Simulation summary

crystal; space group; case; method; remark; result; experimental value
MnBaS₃; P6₃/mmc; -; DFT-r2SCAN; doubtful: it includes the strain energy of another functional's geometry; enthalpy of formation -1.5 eV per atom; -
Li3V3ZnO8; C2/m; -; PBE+U; -; average volume per atom 10 Å3/atom; -
ordered Sn₀.₅Ge₀.₂₅Si₀.₂₅; Pmm2; +1% biaxial strain in the (001) plane, other dimensions held; WC; -; density of states N(E) averaged over approximately E_F ± 0.2 eV 0.061 states/eV per atom; -
K2BiSbF12; Cmmm; +3% uniaxial strain along [100], other dimensions held; DFT-PBEsol; -; average nearest-neighbor distance 2.046 angstrom; -
NiCo₃GeSi₃; R3; +2.25% shear strain between [11-20] and [1-100]; DFT-PBE; -; density of states N(E) averaged over approximately E_F ± 0.2 eV 0.400 states/eV per atom; -
Ga₂NAs; P3m1; +1% biaxial strain in the (10-10) plane; PBE+D3; -; average volume per atom 17 Å3/atom; -
Hg; R-3m; -; DFT-PBEsol; -; average volume per atom 25 Å3/atom; Hg (P21/c): volume 45.13 Å³/atom (diffraction)
Nb₂O₅; P2/m; -3% uniaxial strain along [010]; DFT-r2SCAN; -; average volume per atom 14 Å3/atom; unstrained Nb2O5 (C2/c): volume 11.91 Å³/atom (diffraction)
Hf3ZrN4; Imm2; -; PET-OMat-S (machine-learned potential); -; average volume per atom 12 Å3/atom; -
AgZrSi₂; P4/nmm; -; DFT-PBEsol; -; "a-axis lattice constant 3.773 angstrom; c-axis lattice parameter 9.298 angstrom; crystallographic density D_x 6.406 g/cm^3; average nearest-neighbor distance 2.688 angstrom; shortest Zr–X distance (X in the first shell) 2.754 angstrom; longest Zr bond length in the first coordination shell 2.809 angstrom"; -
Ti₃SnS₈; P-4; -; SevenNet-0 (machine-learned potential); without LO-TO splitting; ω_max(Γ) 411 1/cm; -
Ga₂NP; P-4m2; -; DFT-PBEsol; -; average volume per atom 15 Å3/atom; -